Calculated properties

the indium aluminum oxide InAlO$_3$ [No. 160] was studied in HSE06 hybrid DFT, where its calculated smallest valence-to-conduction band gap at the same k-point equals 4.185 eV.
Within GGA-PBEsol, c-BP is found to have a hole eff. mass (directional harmonic avg.) of 0.275 mₑ.
Within GFN1-xTB (tight binding), Ge$_2$SiC [No. 115] is found to have an atomic volume of 18 Å³/atom.
ZnSiN$_2$ [No. 160] was studied in SevenNet-l3i5+D3(BJ) (machine-learned potential), where its Hill shear modulus equals 85.57 GPa, its Young's modulus (Voigt–Reuss–Hill average) equals 224.2 GPa, its single-crystal elastic constant C11 equals 337.8 GPa, its single-crystal elastic constant C12 equals 133.9 GPa, its single-crystal elastic constant C13 equals 110.2 GPa and its single-crystal elastic constant C33 equals 386.2 GPa.
Within DFT-LDA, famatinite-type InGa$_3$P$_4$ is found to have a formation enthalpy of -0.3 eV/atom.
Measurements on unstrained AuSn (P63/mmc) find a volume of 22.35 Å³/atom (diffraction). Within r2SCAN meta-GGA, NiAs-type AuSn (+1% biaxial strain in the (11-20) plane) is found to have an atomic volume of 23 Å³/atom.
Within GGA-PBEsol, Si$_2$GeSn [No. 25] (+0.75% biaxial strain in the (001) plane) is found to have a longest Ge bond length in the first coordination shell of 2.600 Å and a lattice strain Δd/d$_0$ of the (001) planes of -0.587 %.
the titanium hafnium carbide TiHfC$_2$ [No. 123] was studied in revTPSS, where its density of states within about 0.2 eV of the Fermi energy equals 0.147 states/eV per atom.
In experiments on unstrained TiRu (Pm-3m), the volume is 14.47 Å³/atom (diffraction). Within GGA-PBEsol, B2 TiRu [No. 221] (+3% biaxial strain in the (110) plane) is found to have an atomic volume of 15 Å³/atom.
Within PBE+D3(BJ), H$_2$CdO$_2$ [No. 164] is found to have a single-crystal elastic constant C33 of 56.28 GPa, a single-crystal elastic constant C44 of 18.06 GPa and a Poisson's ratio (Voigt–Reuss–Hill average) of 0.292.
In the lab, BaFCl (P4/nmm) shows a = 4.416, c = 7.248 Å (diffraction) and a density of 4.51 g/cm³ (tetragonal, 291 K). matlockite-type BaFCl was studied in GGA-PBEsol, where its unit-cell edge length a equals 4.359 Å, its unit-cell parameter c equals 7.188 Å, its volumetric mass density equals 4.664 g/cm3, its ⟨d$_{NN}$⟩ equals 2.815 Å, its min. Cl–1NN distance equals 3.175 Å and its longest Cl bond length in the first coordination shell equals 3.341 Å.
Within GGA-PBEsol, the zirconium tungsten aluminum carbide ZrWAlC [No. 186] is found to have a ρ(300 K) of 34 μΩ-cm.
Experimentally, unstrained NbN (P63/mmc) has a volume of 10.55 Å³/atom (diffraction). δ′-NbN [P63/mmc] (+1% biaxial strain in the (0001) plane) was studied in SevenNet-0 (machine-learned potential), where its atomic volume equals 11 Å³/atom.
In experiments on unstrained GaSb (F-43m), the bulk modulus is 56.5 GPa. zinc-blende GaSb (-1% biaxial strain in the (001) plane) was studied in GGA-PBEsol, where its compression modulus equals 55 GPa.
Ga$_2$AlPAs$_2$ [No. 119] was studied in GGA-PBEsol (remark: doubtful), where its direction-averaged optical dielectric constant equals 11.38, its mean κ$_{lat}$ (T = 300 K) equals 35.63 W m-1 K-1, its lattice thermal conductivity perpendicular to the c axis at room temperature equals 39.75 W m-1 K-1, its average lattice thermal conductivity of the isotopically pure crystal at room temperature equals 36.43 W m-1 K-1 and its static refractive index n(0) averaged over directions equals 3.373.
Measurements on MgSe (zinc blende, F-43m) find a band gap of 4.05 eV (300 K). Within DFT-LDA, wurtzite MgSe is found to have a calculated smallest valence-to-conduction band gap at the same k-point of 2.406 eV.
Within r2SCAN meta-GGA, intermetallic Pt$_3$Ga [No. 140] is found to have a density of states within about 0.4 eV of the Fermi energy of 0.511 states/eV per atom.
Within r²SCAN+D3(BJ), L12 Ag$_3$In (at 2.5 GPa) is found to have an average band velocity magnitude at E$_F$ of 13.02 10⁵ m/s.
the barium titanium fluoride BaTiF$_6$ [No. 166] was studied in B3LYP, where its calculated smallest valence-to-conduction band gap at the same k-point equals 6.842 eV.
Within GGA-PBEsol, intermetallic TiMo [No. 221] is found to have a density of states within about 0.2 eV of the Fermi energy of 1.675 states/eV per atom, an average band velocity magnitude at E$_F$ of 4.365 10⁵ m/s, a Hill shear modulus of 13.86 GPa, a Young's modulus (Voigt–Reuss–Hill average) of 40.57 GPa, a single-crystal elastic constant C11 of 238.1 GPa and a single-crystal elastic constant C12 of 159.1 GPa.
Within GGA-PBEsol, intermetallic MgAgBi [No. 216] is found to have a unit-cell edge length a of 6.632 Å, a volumetric mass density of 7.769 g/cm3, a ⟨d$_{NN}$⟩ of 2.872 Å and an average bond length from Bi to its 4 closest atoms of 2.872 Å.
Within r2SCAN meta-GGA, the zirconium titanium nitride ZrTi$_3$N$_2$ [No. 38] is found to have an atomic volume of 13 Å³/atom.
Within GGA-PBE, K3Sb [P63/mmc] is found to have an electron effective mass m* of 0.11 mₑ.
Within r2SCAN meta-GGA, rock-salt ZrN [No. 225] (remark: without LO-TO splitting) is found to have a highest optical phonon frequency at Γ of 489 1/cm.